Simulation summary

AgKS4Zn3 [Cm] / PBEsol / mean electron mass: 0.20 m_e
Y2C [P-3m1] / r2SCAN+SOC / volume: 23.3 Å³/atom; vs expt.: Y2C (R-3m): volume 22.71 Å³/atom (diffraction)
Co3NiSi8 [Pm-3m], +3% (110) biaxial strain / r2SCAN / density: 4.903 g/cm³ / mean distance to the nearest neighbour: 2.313 Å / shortest distance from Co to its first shell of neighbours: 2.309 Å / longest distance from Co to its first shell of neighbours: 2.341 Å / strain normal to the (110) plane: -2.662 %
TaAsO5 [P4/nmm] / r2SCAN / mean electron mass: 0.89 m_e
ZrSc2Pt3Pd3In3 [Imm2] / r2SCAN / energy of formation: -0.95 eV/atom
Y5AlN6 [Cmmm] / r2SCAN / lowest optical phonon at the zone centre (negative if imaginary): -319.7 cm⁻¹
Ti4Ga2CN [P-3m1] / r2SCAN / energy of formation: -1.11 eV/atom
Ba5Se4SrTe2 [C2/m] / PBEsol / bulk modulus: 38 GPa
GeSi3 [I-42d] / PBEsol / volume: 20.6 Å³/atom
BeZn3Se4 [R3m] / PET-MAD-S 1.6+D3(BJ) (machine-learned potential) / energy of formation: -0.85 eV/atom
ReWSe2Te2 [P3m1] / r2SCAN+rVV10 / volume: 23.1 Å³/atom
Cd2Pb4S3Se3 [C2/m] / HSE06 / lowest optical phonon at the zone centre (negative if imaginary): -50.76 cm⁻¹
HfSnS4 [C2/m] / rVV10 / lowest optical phonon at the zone centre (negative if imaginary): 35.41 cm⁻¹
BNi2 [I4/mcm], -2.4% [001] uniaxial strain / TPSS / density of states within about 0.2 eV of the Fermi level: 0.634 states/eV per atom
Ca5SSe4 [Immm] / PBEsol / static permittivity: 12.1
α-AgGaO2, strained +4.5% in shear between [11-20] and [0001] / PBEsol+D3(BJ) / computed smallest direct gap: 1.931 eV; vs expt.: unstrained AgGaO2 (β, cristobalite structure, Pna21): band gap 2.18 eV
Lu2O5Si [I4_1/amd] / PET-MAD-S 1.6 (machine-learned potential) / volume: 13.9 Å³/atom; vs expt.: Lu2O5Si (C2/c): volume 12.84 Å³/atom (293 K, diffraction)
Ge2O8TiZr [Immm], pressurized to 10 GPa / r2SCAN / volume: 10.1 Å³/atom
F6FrIr [R-3] / r2SCAN / density: 5.931 g/cm³ / mean distance to the nearest neighbour: 2.052 Å / lattice constant c: 8.083 Å / mean distance from the Ir site to its 6 nearest neighbours: 1.891 Å
Cd2Se3TeZn2 [Pm], strained +2.25% in shear between [001] and [010] / HSE06 / computed smallest direct gap: 1.625 eV / energy relative to the unstrained cell: 0.840 meV/atom / shear stress: 0.435 GPa
NaIrSSe [R3m] / r2SCAN / energy of formation: -0.55 eV/atom
CsKNa2Te2 [P4mm], biaxially strained by +2.4% in the (110) plane, cell otherwise fixed / LDA / computed band gap: 1.53 eV
Ba2RuSnO6 [P4/mmm] / r2SCAN (remark: doubtful) / lowest optical phonon at the zone centre (negative if imaginary): 97.24 cm⁻¹
Fe2Ni3Ag [P4/mmm] / r2SCAN (remark: doubtful: it relaxed to a cell whose proportions differ from the given one's by over 8%) / lowest optical phonon at the zone centre (negative if imaginary): 88.43 cm⁻¹